{"formula": "h-BN", "case": "-2% biaxial strain in the (0001) plane", "xc": "GLLB-SC", "remark": "doubtful", "hole effective mass mh* harmonically averaged over directions [m₀]": 1.487}
{"formula": "trigonal PtTe2", "sg": "P-3m1", "xc": "rev-vdW-DF2", "remark": "without LO-TO splitting", "highest Γ-point phonon frequency [cm⁻¹]": 164}
{"formula": "tetragonal CrN", "sg": "I4/mmm", "case": "+2.4% biaxial strain in the (100) plane", "xc": "MACE-MPA-0 (machine-learned potential)", "strain energy per atom [meV/atom]": 4.776, "direction-averaged in-plane stress σip (positive for tension) [GPa]": 3.658}
{"formula": "alpha-Li3N", "xc": "DFT-PBE", "average volume per atom [Å^3/atom]": 11, "experiment": "volume 11.36 Å³/atom (diffraction)"}
{"formula": "Fe2Ni5", "sg": "C2/m", "case": "+3% biaxial strain in the (001) plane", "xc": "DFT-PBEsol", "electronic DOS in a window of about ±0.2 eV centered on the Fermi energy [states/eV per atom]": 1.111, "spin polarisation of the electronic states near the Fermi level [%]": -69.15, "maximum atom-resolved spin moment [μB]": 2.682, "strain energy per atom [meV/atom]": 16.34, "direction-averaged in-plane stress σip (positive for tension) [GPa]": 7.726}
{"formula": "cubic Na2LiTlF6", "sg": "Fm-3m", "xc": "DFT-PBEsol", "mass density [g/cm^3]": 4.457, "mean distance to the closest neighbouring atom [angstrom]": 2.168, "length of lattice vector a [angstrom]": 8.210, "average nearest-neighbor distance at the 6-coordinate Tl site [angstrom]": 2.143}
{"formula": "low-cristobalite GaPO4", "case": "+1.6% uniaxial strain along [010]", "xc": "DFT-PBEsol", "average volume per atom [Å^3/atom]": 14, "experiment": "unstrained GaPO4 (C2221): volume 13.89 Å³/atom (diffraction)"}
{"formula": "YInN2", "sg": "P4/nmm", "case": "+1.5% biaxial strain in the (001) plane", "xc": "DFT (r2SCAN)", "remark": "doubtful", "mean clamped-ion dielectric constant": 8.498}
{"formula": "FeAs", "sg": "P63/mmc", "xc": "rSCAN", "electronic DOS in a window of about ±0.2 eV centered on the Fermi energy [states/eV per atom]": 0.923, "average Fermi velocity [10⁵ m/s]": 2.887, "spin polarisation of the electronic states near the Fermi level [%]": -42.24, "maximum atom-resolved spin moment [μB]": 1.749, "experiment": "FeAs (MnP type, Pnma): ordered moment 0.5 μB (for Fe, double helix magnetic order)"}
{"formula": "orthorhombic Cd5S3SeTe", "sg": "Imm2", "xc": "DFT (LDA)", "remark": "doubtful", "hole effective mass mh* harmonically averaged over directions [m₀]": 0.156}
{"formula": "wurtzite AlN", "sg": "P63mc", "xc": "GW (G0W0 from PBE)", "computed lowest direct band-gap energy E_dir [eV]": 5.781, "experiment": "band gap 6.2 eV (2H, 300 K)"}
{"formula": "tetragonal perovskite BaTiO3", "case": "-1% biaxial strain in the (001) plane", "xc": "DFT-PBE", "strain energy per atom [meV/atom]": 1.885, "direction-averaged in-plane stress σip (positive for tension) [GPa]": -2.185}